α-GeS; r2SCAN; high-frequency dielectric constant 10.63 [observed: electronic permittivity = 14.8 (along c)]
triclinic KSb2(PO4)(SO4)2 (P-1); r2SCAN; high-frequency dielectric constant 3.02; minimum optical vibrational frequency 40 cm⁻¹; highest zone-centre vibrational frequency including the LO shift 1285 cm⁻¹; Pekar factor 1/ε∞ − 1/ε_0 0.261
triclinic Ca8Si19O40F12 (P1); r2SCAN; high-frequency dielectric constant 2.29; lowest zone-center optical phonon frequency 23 cm⁻¹; highest zone-centre vibrational frequency including the LO shift 1236 cm⁻¹
Ba2ZnO3 (Cmcm); r2SCAN; high-frequency dielectric constant 3.98; lowest zone-center optical phonon frequency 29 cm⁻¹; highest zone-centre vibrational frequency including the LO shift 649 cm⁻¹; average frequency ω_avg of the polar lattice vibrations 30 cm⁻¹
orthorhombic KTbCr2O8 (P212121); r2SCAN; high-frequency dielectric constant 3.46; lowest zone-center optical phonon frequency 38 cm⁻¹; highest zone-centre vibrational frequency including the LO shift 1036 cm⁻¹; average frequency ω_avg of the polar lattice vibrations 97 cm⁻¹
monoclinic CsAlSiS4 (C2); r2SCAN; high-frequency dielectric constant 2.97
triclinic LiUO2(BO3) (P1); PBEsol; high-frequency dielectric constant 4.08; lowest zone-center optical phonon frequency 139 cm⁻¹; highest zone-centre vibrational frequency including the LO shift 1415 cm⁻¹; total width of the hyperbolic bands 534 cm⁻¹; wavenumber of the lowest infrared-active vibration 173 cm⁻¹
rhombohedral perovskite BiAlO3; HSE06; high-frequency dielectric constant 5.10; lowest zone-center optical phonon frequency 70 cm⁻¹; highest zone-centre vibrational frequency including the LO shift 755 cm⁻¹
orthorhombic Rb2PtTe2 (Immm); r2SCAN; high-frequency dielectric constant 6.17
TlPt3O4 (Fm-3m); r2SCAN; high-frequency dielectric constant 10.32; minimum optical vibrational frequency 30 cm⁻¹; highest zone-centre vibrational frequency including the LO shift 648 cm⁻¹
CaAg2(CN)4 (P2/m); r2SCAN; high-frequency dielectric constant 3.07; lowest zone-center optical phonon frequency 28 cm⁻¹; highest zone-centre vibrational frequency including the LO shift 2237 cm⁻¹
hexagonal NaSnP (P63mc); r2SCAN; high-frequency dielectric constant 8.88; minimum optical vibrational frequency -14 cm⁻¹; highest zone-centre vibrational frequency including the LO shift 325 cm⁻¹
orthorhombic BiMoSbO6 (Pca21); r2SCAN; high-frequency dielectric constant 5.56; lowest zone-center optical phonon frequency 41 cm⁻¹; highest zone-centre vibrational frequency including the LO shift 965 cm⁻¹; average frequency ω_avg of the polar lattice vibrations 84 cm⁻¹
orthorhombic Cu2ZnTiTe4 (Pmn21); r2SCAN; high-frequency dielectric constant 13.03; lowest zone-center optical phonon frequency 37 cm⁻¹; highest zone-centre vibrational frequency including the LO shift 290 cm⁻¹
orthorhombic SrCO3 (Ama2); r2SCAN; high-frequency dielectric constant 2.56; lowest zone-center optical phonon frequency 57 cm⁻¹; highest zone-centre vibrational frequency including the LO shift 1547 cm⁻¹; average frequency ω_avg of the polar lattice vibrations 140 cm⁻¹
tetragonal SrAu2O4 (I41/a); r2SCAN; high-frequency dielectric constant 5.84; lowest zone-center optical phonon frequency 104 cm⁻¹; highest zone-centre vibrational frequency including the LO shift 674 cm⁻¹; total width of the hyperbolic bands 69 cm⁻¹; wavenumber of the lowest infrared-active vibration 107 cm⁻¹
perovskite YScO3; r2SCAN; high-frequency dielectric constant 4.35; lowest zone-center optical phonon frequency 96 cm⁻¹; highest zone-centre vibrational frequency including the LO shift 705 cm⁻¹; average frequency ω_avg of the polar lattice vibrations 169 cm⁻¹
rhombohedral CsSbF6 (R-3); r2SCAN; high-frequency dielectric constant 2.10
orthorhombic CsAgCl2; r2SCAN; high-frequency dielectric constant 3.10; minimum optical vibrational frequency 32 cm⁻¹; highest zone-centre vibrational frequency including the LO shift 214 cm⁻¹; Ag vibrational wavenumber (in phase with its own images) 78 cm⁻¹
orthorhombic InC2N3 (Ama2); r2SCAN; high-frequency dielectric constant 4.73
Na2TiWO6 (P-1); HSE06; high-frequency dielectric constant 3.54; lowest zone-center optical phonon frequency 72 cm⁻¹; highest zone-centre vibrational frequency including the LO shift 900 cm⁻¹
antiperovskite Li3OBr; r2SCAN; high-frequency dielectric constant 3.35; lowest zone-center optical phonon frequency 163 cm⁻¹; highest zone-centre vibrational frequency including the LO shift 590 cm⁻¹; average frequency ω_avg of the polar lattice vibrations 209 cm⁻¹
monoclinic NaAsS2 (C2/c); PBEsol; high-frequency dielectric constant 7.64; lowest zone-center optical phonon frequency 62 cm⁻¹; highest zone-centre vibrational frequency including the LO shift 367 cm⁻¹; average frequency ω_avg of the polar lattice vibrations 84 cm⁻¹
monoclinic KNO2 (Cm); r2SCAN; high-frequency dielectric constant 2.05; lowest zone-center optical phonon frequency 87 cm⁻¹; highest zone-centre vibrational frequency including the LO shift 1361 cm⁻¹; average frequency ω_avg of the polar lattice vibrations 134 cm⁻¹
triclinic Lu2(O2)F4 (P-1); r2SCAN; high-frequency dielectric constant 2.62; lowest zone-center optical phonon frequency 52 cm⁻¹; highest zone-centre vibrational frequency including the LO shift 863 cm⁻¹
ilmenite-type ZnSiO3 (R-3); r2SCAN; high-frequency dielectric constant 3.54; lowest zone-center optical phonon frequency 147 cm⁻¹; highest zone-centre vibrational frequency including the LO shift 918 cm⁻¹
monoclinic Ti(N3)Cl3 (Cm); r2SCAN; high-frequency dielectric constant 3.98
tetragonal ZnBe3Te4 (I-42m); r2SCAN; high-frequency dielectric constant 7.14; lowest zone-center optical phonon frequency 84 cm⁻¹; highest zone-centre vibrational frequency including the LO shift 501 cm⁻¹; Pekar factor 1/ε∞ − 1/ε_0 0.0271
delafossite LaCuO2 (R-3m); HSE06; high-frequency dielectric constant 4.00; lowest zone-center optical phonon frequency 116 cm⁻¹; highest zone-centre vibrational frequency including the LO shift 697 cm⁻¹
trigonal Ce2ZrO6 (P-3m1); r2SCAN; high-frequency dielectric constant 6.48; minimum optical vibrational frequency 64 cm⁻¹; highest zone-centre vibrational frequency including the LO shift 602 cm⁻¹; highest principal index of refraction 2.57; maximum principal value of the zirconium Born effective charge tensor 6.26 e
orthorhombic KPdTlAs2 (Cmcm); r2SCAN; high-frequency dielectric constant 19.87
La4O5Cl2 (R-3m); r2SCAN; high-frequency dielectric constant 3.82